When Y3Sc2InN6 [P3m1] is calculated with PET-MAD-S 1.6 (machine-learned potential), the bulk modulus is 165 GPa.
In the lab, In2S3 (I41/amd) shows a bulk modulus of 57 GPa (powder, 300 K, synchrotron X-ray diffraction in a diamond anvil cell). When indium sulfide [R-3m] is calculated with DFT-LDA, the bulk modulus is 47 GPa.
We ran GGA-PBEsol on LiPb [P4/mmm] and found that its bulk modulus is 36 GPa.
When ordered InP0.25As0.75 [I-42m] is calculated with GFN1-xTB (tight binding), the bulk modulus is 56 GPa.
When CoPt2Fe [I-4m2] is calculated with EAM (force field), the bulk modulus is 230 GPa.
In experiments on CdF2 (fluorite, Fm-3m), the bulk modulus is 100.56 GPa (295 K, isothermal, ultrasonic pulse). We ran GGA-PBEsol on cadmium fluoride [P42/mnm] (remark: doubtful) and found that its bulk modulus is 87 GPa.
When NaCuS [P4/nmm] (on the lattice of NaCuSe) is calculated with DFT-LDA, the bulk modulus is 25 GPa.
We ran PET-MAD-S 1.6+D3(BJ) (machine-learned potential) on Ga4TeSeS2 [P3m1] and found that its bulk modulus is 31 GPa.
We ran GGA-PBEsol on NbMoN2 [P-6m2] and found that its bulk modulus is 355 GPa.
When TaNb3 [Fm-3m] is calculated with WC, the bulk modulus is 193 GPa.
We ran MACE-MPA-0 (machine-learned potential) on BaCo2SbAsO8 [R3] and found that its bulk modulus is 56 GPa.
When ordered In0.5Ga0.5S0.5Te0.5 [Pm] is calculated with MACE-MPA-0 (machine-learned potential), the bulk modulus is 23 GPa.